compound  symmetry  case  method  remark  result  measured
Ca4MgSn3  I4/mcm  -  r2SCAN+rVV10, for the best-conducting or the mean polarisation  above a zero of ε1 at 0.54 eV that is too damped to count  energy of the lowest plasmon for the best-conducting or the mean polarisation 11.88 eV  -
ZnSnF4  P-1  -  strained cells' levels (r2SCAN, without spin-orbit coupling)  -  electrons' deformation potential 0.5 eV  -
K2PtO2  Immm  -  DFT-r2SCAN  -  density 5.91 g/cm³; energy above competing phases 10 meV/atom; cohesive energy 3.81 eV/atom  -
ZnTi₂B₂  Cmmm  -  isotropic Eliashberg theory in r2SCAN  -  superconducting temperature by isotropic Eliashberg theory in r2SCAN 0.0 K  -
YMoN2  P-1  temperature: 300  DFT-r2SCAN  -  lattice thermal conductivity along c at 300 K by the Boltzmann equation in r2SCAN 16.63 W/(m K)  -
tricalcium tungstate  R3̄  -  DFT-r2SCAN  -  volume 13.9 Å³/atom  Ca3WO6 (P21/c): volume = 12.91 Å³/atom (diffraction)
Co₃MnSi₄  R3  -  DFT-r2SCAN  -  volume 10.8 Å³/atom  -
Pd₂BaAs₂  I4/mmm  -  r2SCAN+rVV10  -  volume 20.9 Å³/atom  -
Sn₂Zn₂SbP₃  C2  -  Boltzmann equation in r2SCAN+rVV10  -  share of the lattice thermal conductivity that is tunnelling between modes at 300 K by the Boltzmann equation in r2SCAN 0.32 %; ratio of the best direction's lattice thermal conductivity to the worst's at 300 K by the Boltzmann equation in r2SCAN 1.15; lattice thermal conductivity in its worst direction at 300 K by the Boltzmann equation in r2SCAN 17.34 W/(m K); mean width of the phonons, as a share of their frequency, in r2SCAN with dispersion forces at 300 K 0.5 %; mean lattice thermal conductivity at 300 K by the Boltzmann equation in r2SCAN 18.29 W/(m K)  -
Hf2Ga  I4/mcm  -  DFT-r2SCAN  -  shear modulus 71 GPa; Young's modulus 179 GPa  -
SbTeSe₄  P2/m  -  r2SCAN+rVV10, with independent particles  -  film's extinction coefficient k at 193 nm 2.03; film's refractive index n at 193 nm 0.70  -
AlZnSbTe  Pmm2  -  DFT-HSE06  -  net magnetic moment 0.00 μB/atom  -